Computed values

Formula  Space group  Case  Theory  Remark  Result  experiment
cubic SrZrO3  Pm-3m  -  rigid-ion Morse (force field)  -  modulus of rigidity (Hill average) 100.9 GPa; Young's modulus (Voigt–Reuss–Hill average) 255.5 GPa; c11 401.2 GPa; c12 71.95 GPa; c44 71.94 GPa; ν_VRH 0.266  SrZrO3 (Pnma): Poisson's ratio 0.25; SrZrO3 (perovskite, Pnma): Young's modulus 170 GPa
SnSiS2Se2  -  nanosheet  LDA  doubtful: it includes the strain energy of another functional's geometry  E_f -0.4 eV per atom  -
PtNiSi2  P4mm, No. 99  -  LDA  -  mean atomic volume 13 Å³/atom  -
Ni4Sb3S5  R3, No. 146  -  MACE-MPA-0 (machine-learned potential)  -  modulus of rigidity (Hill average) 45.40 GPa; Young's modulus (Voigt–Reuss–Hill average) 117.0 GPa; c11 138.6 GPa; c12 56.25 GPa; c13 70.71 GPa; c33 165.0 GPa  -
cubic calcium titanate  Pm-3m, No. 221  -  GGA-PBE  -  length of lattice vector a 3.886 Å; ρ 3.848 g/cm3; average nearest-neighbor distance 2.104 Å  a = 3.897 Å (cubic perovskite); CaTiO3 (perovskite, orthorhombic Pbnm, Pnma): density 4.044 g/cm³ (from unit cell)
TiTa2Co9  P4/mmm  -  EAM (force field)  -  lowest optical phonon frequency at Γ (imaginary shown as negative) 83.35 cm-1  -
CdSiMoO6  P312, No. 149  uniaxial [1-100] strain of +2.4%  GGA-PBEsol  -  length of lattice vector a 5.009 Å; unit-cell parameter c 4.760 Å; ρ 5.436 g/cm3; average nearest-neighbor distance 1.861 Å; minimum first-shell coordination distance d_min of Cd 2.295 Å; distance from Cd to its farthest first-shell neighbor 2.353 Å  -
AlBN2  P-6m2  at 1.5 GPa  PBE+D3(BJ)  -  lowest optical phonon frequency at Γ (imaginary shown as negative) -129.2 cm-1  -
FeLa2BiO6  R-3, No. 148  uniaxial [1-100] strain of +0.8%  GGA-PBEsol  -  largest local magnetic moment (spin contribution) 3.741 μB; elastic strain energy 0.387 meV atom⁻¹; σ_uniaxial (tensile > 0) 1.132 GPa  -
Cd6Se5Te  P3m1, No. 156  -  GGA-PBEsol  doubtful: the gap is so narrow that the bands may be crossed or inverted  calculated lowest direct band-gap energy E_dir 0.016 eV  -
CdHgBr4  -  sheet  PBE+D3  -  E_vac − E_VBM 7.1 eV  -
rock-salt CsF  Fm-3m  -  LDA  without LO-TO splitting  highest-frequency Γ mode without LO–TO splitting 136 cm-1  CsF (Fm-3m): highest zone-centre phonon 127 cm⁻¹ (film, far-infrared transmission)
Ce2HfO6  Immm, No. 71  uniaxial [100] strain of +3%  GGA-PBEsol  -  calculated lowest direct band-gap energy E_dir 1.958 eV  -
V2InC  P63/mmc  +3% uniaxial strain along [1-100]  GGA-PBE  -  calculated E_gap 0.0 eV  -
CdZn3S4  P-43m, No. 215  -  Stillinger-Weber (force field)  -  mean atomic volume 21 Å³/atom  -
LaInN2  P4/mmm, No. 123  P = 6 GPa  PET-OMat-S (machine-learned potential)  -  mean atomic volume 16 Å³/atom  -
HfPtSe4  C2/m  -  r2SCAN+rVV10  -  ρ 7.999 g/cm3; average nearest-neighbor distance 2.567 Å; length of lattice vector a 13.52 Å; lattice parameter b 3.725 Å; unit-cell parameter c 6.210 Å; β (conventional cell) 113.8 °  -
ZnCdNi4O8  F-43m, No. 216  -  CHGNet 0.3.0 (machine-learned potential)  -  mean atomic volume 11 Å³/atom  -
CaHfPd4P4  C2/m  -2% uniaxial strain along [010]  GGA-PBE  doubtful: the cell's symmetry or starting geometry may have kept it from a lower structure  ⟨ε_⊥⟩ -0.729 %  -
RhCo2  C2/m  -3% uniaxial strain along [010], other dimensions held  GGA-PBEsol  -  magnetic moment 1.1 μB per atom  -
TiCoCuNi  P4mm, No. 99  fixed TiCoCuAl cell  GGA-PBEsol  -  density of electronic states g(E) within roughly 0.2 eV on either side of the Fermi level 1.240 states/eV per atom; spin polarization around the Fermi energy -33.05 %; largest local magnetic moment (spin contribution) 1.001 μB; direction-averaged Drude plasma frequency 3.879 eV; ab-plane unscreened plasma frequency 4.024 eV; Drude plasma frequency for light polarized along c 3.572 eV  -
Nb2Mo2CN3  P2/m, No. 10  uniaxial [010] strain of +2%  r²SCAN  -  density of electronic states g(E) within roughly 0.2 eV on either side of the Fermi level 0.250 states/eV per atom  -
CuNi3Sn2Bi  Cm  +2% uniaxial strain along [001]  revTPSS  -  calculated E_gap 0.0 eV  -
GeCrTe3  -  nanosheet  GGA-PBE  -  hole effective mass m_h* harmonically averaged over directions 0.188 m0; largest local magnetic moment (spin contribution) 3.057 μB  -
HgZn3Se2Te2  Pmm2, No. 25  +1% isotropic strain within the (001) plane  GGA-PBEsol  -  mean atomic volume 27 Å³/atom  -
AuCu3-type LaPb3  -  -  LDA  doubtful  average electron speed at the Fermi level 5.262 10⁵ m/s  -
alpha-tin  Fd-3m, No. 227  -  AM05  -  mean atomic volume 36 Å³/atom  volume 34.19 Å³/atom (diffraction)
Ba3TaZr2O9  P4/mmm, No. 123  -  MACE-MPA-0 (machine-learned potential)  -  E_f -3.3 eV per atom  -
Cd5Se2Te3  R3m, No. 160  [1-100], [11-20] shear strain component = +3.38%  PBEsol+D3  -  elastic strain energy 1.344 meV atom⁻¹; τ 0.464 GPa  -
hexagonal boron nitride  -  uniaxial [1-100] strain of +2%  LDA  -  calculated lowest direct band-gap energy E_dir 3.336 eV  BN (hexagonal (layered), P63/mmc): smallest direct gap 6.42 eV (film, 300 K, photocurrent excitation spectroscopy)
LiLa2ZnIn2  P-6m2, No. 187  fixed LiGd2ZnIn2 cell  GGA-PBE  -  average nearest-neighbor distance 2.948 Å; mean distance d_avg of the 14 nearest atoms from the La site 3.349 Å  -
Li9Sn4  P63/mmc, No. 194  +1.6% isotropic strain within the (0001) plane  r²SCAN  -  density of electronic states g(E) within roughly 0.4 eV on either side of the Fermi level 0.219 states/eV per atom  -